Simulation summary

| compound | space group | case | theory | remark | result | experiment |
|---|---|---|---|---|---|---|
| AgBaSi | P6_3/mmc, hexagonal | - | r²SCAN | - | density 5.40 g/cm³; cohesive energy 3.52 eV/atom; states at Fermi level 0.751 per eV per atom | - |
| Ba2PtTe2 | Ibam, orthorhombic | - | GGA-PBE | - | formation energy -1.22 eV/atom | - |
| BDyO3 | Ama2, orthorhombic | - | r²SCAN+rVV10 | - | volume 11.6 Å³/atom | - |
| CsRb2TlSe2 | P21/m | - | r²SCAN+rVV10 | - | volume 36.6 Å³/atom | - |
| Sr2CrO3 | Immm | transition: Néel | r²SCAN linear response | - | Curie-Weiss temperature by linear response -690 K; magnon bandwidth by linear response 107 meV; magnon speed by linear response 48.3 km/s | - |
| PbSn2F6 | P-1 | - | r²SCAN | - | electronic permittivity by r2SCAN 3.47 | - |
| Be3Ni2Ti | Pmn2_1, orthorhombic | - | r²SCAN | - | magnetic moment 0.00 μB/atom | - |
| MgS | Pm-3n | - | r²SCAN | - | volume 27.8 Å³/atom | MgS (Fm-3m): volume 17.61 Å³/atom (diffraction) |
| HgPt4Tm | F-43m, cubic | - | the Hubbard-I limit (on PBEsol, with multiplets scaled to measurement) | - | f ion's valence in the Hubbard-I limit 3; energy to bring an electron from the filled bands into the f shell, in the Hubbard-I limit 2.1 eV | - |
| AgO3Ra2 | C2/m, monoclinic | - | r²SCAN, harmonic | - | lowest optical phonon at Γ (negative if imaginary) by r2SCAN 58 cm⁻¹; highest phonon at Γ without the LO shift by r2SCAN 496 cm⁻¹; lowest phonon among the waves that double the cell (negative if imaginary) by r2SCAN 33 cm⁻¹; most imaginary phonon (negative, or 0 if there is none) by r2SCAN 0 cm⁻¹; top of the phonon spectrum by r2SCAN 526 cm⁻¹; mean phonon frequency by r2SCAN 198 cm⁻¹ | - |
| YSbOSe2 | C2/m | - | r²SCAN | - | calculated least direct gap 0.32 eV | - |
| K2Au3Tl | R-3m | - | GGA-PBE | - | density 9.10 g/cm³; energy above competing phases 66 meV/atom; cohesive energy 2.37 eV/atom; states at Fermi level 0.31 per eV per atom | - |
| Ag3F4FeO | Pc, monoclinic | - | r²SCAN+U | - | calculated band gap 0.46 eV | - |
| AgMgYb | Pnma, orthorhombic | - | GGA-PBE | - | density 6.90 g/cm³; energy above competing phases -51 meV/atom; cohesive energy 2.20 eV/atom; states at Fermi level 0.80 per eV per atom | - |
| high-pressure δ-O5V2 | - | - | r²SCAN+U | - | magnetic moment 0.00 μB/atom | - |
| LiDyS2 | R-3m | - | r²SCAN+rVV10 | 4f moments left out | magnetic moment 0.00 μB/atom | - |
| Ba2RuO3(BO3) | P4bm | - | r²SCAN | - | magnetic moment 0.00 μB/atom | - |
| Ag2PdCl4 | P21/c | - | r²SCAN+rVV10 | - | calculated band gap 0.92 eV | - |
| SrLu2O4 | Fd-3m | - | r²SCANh | - | volume 15.8 Å³/atom | - |
| MgO | Fm-3m, cubic | - | r²SCAN | - | formation energy -2.97 eV/atom | formation enthalpy -601 kJ/mol (cubic) |
| HfSiTa4 | P3m1, trigonal | - | r²SCAN | - | volume 17.6 Å³/atom | - |
| Bi2Cu3Te3I3 | P31m | - | r²SCAN+D4 | - | magnetic moment 0.00 μB/atom | - |
| O6Pb2SnZr | R3, rhombohedral | - | r²SCANh | - | volume 14.0 Å³/atom | - |
| Cd5F5K2Na3O5 | P4mm, tetragonal | - | r²SCAN | - | formation energy -2.04 eV/atom | - |